Computed values

| formula | symmetry | system | theory | remark | result | experiment |
|---|---|---|---|---|---|---|
| PtSn4 | Ccce | +1.5% biaxial strain in the (001) plane | DFT (LDA) | - | lattice constant a 6.472 Å; lattice constant b 11.46 Å; lattice constant c 6.299 Å; density 9.526 g/cm³; mean distance to the nearest neighbour 2.778 Å; shortest distance from Pt to its first shell of neighbours 2.778 Å | PtSn4 (orthorhombic PtSn4, Ccce): a = 6.418, b = 11.366, c = 6.384 Å (Ccce setting, diffraction refinement, on the paper's own axes) |
| Cd2B2O5 | P-1 | +0.5% biaxial strain in the (010) plane | PET-OMAD-S (machine-learned potential) | - | energy relative to the unstrained cell 0.286 meV/atom; mean in-plane stress, positive in tension 0.777 GPa | - |
| ordered Hg0.375Zn0.625Se | Pm | -1% biaxial strain in the (001) plane | DFT (LDA) | - | energy relative to the unstrained cell 1.680 meV/atom; mean in-plane stress, positive in tension -1.124 GPa | - |
| Nb2O5 | Cmmm | - | DFT (r2SCAN) | - | calculated band gap 2.0 eV | Nb2O5 (phase not stated): band gap 3.48 eV |
| HgPbO3 | Cmcm | - | DFT-PBEsol | - | volume 14 Å³/atom | - |
| cubic SrTiO3 | - | - | GW (G0W0@PBE) | - | calculated band gap 3.2 eV | band gap 3.2 eV (cubic perovskite) |
| Hf2ZrSnS8 | P-42m | at 5 GPa | GLLB-SC | doubtful | hole mass (harmonic mean over directions) 0.782 m_e | - |
| LiCaAlF6 | P-31c | +1% biaxial strain in the (0001) plane | DFT-PBE | doubtful | hole mass (harmonic mean over directions) 8.117 m_e | - |
| Heusler MnNi2Sb | Fm-3m | - | DFT-PBEsol | - | largest spin moment on one atom 3.423 μB | - |
| BaSrHf2O6 | Pmm2 | +3% biaxial strain in the (100) plane | DFT-PBE | doubtful | longest distance from Sr to its first shell of neighbours 3.295 Å | - |
| NbRu3O8 | Cmmm | at 6 GPa | DFT-PBE | - | volume 11 Å³/atom | - |
| AuTa | P4/mmm | on the lattice of AuCu | DFT-PBEsol | - | bulk modulus 466 GPa | - |
| ZrSi2O6 | C222 | +2% uniaxial strain along [100] | optB88-vdW | - | calculated band gap 5.0 eV | - |
| BaMg2Bi2 | P-3m1 | - | DFT-PBE | without LO-TO splitting | top optical phonon 220 cm-1 | - |
| PtPd2NiGe4 | Pm | -1.5% uniaxial strain along [100] | DFT-PBEsol | - | density of states within about 0.2 eV of the Fermi level 0.334 states/eV per atom | - |
| ordered WS0.25Se1.75 | P3m1 | -3% uniaxial strain along [11-20] | DFT-PBE | - | calculated band gap 0.7 eV | - |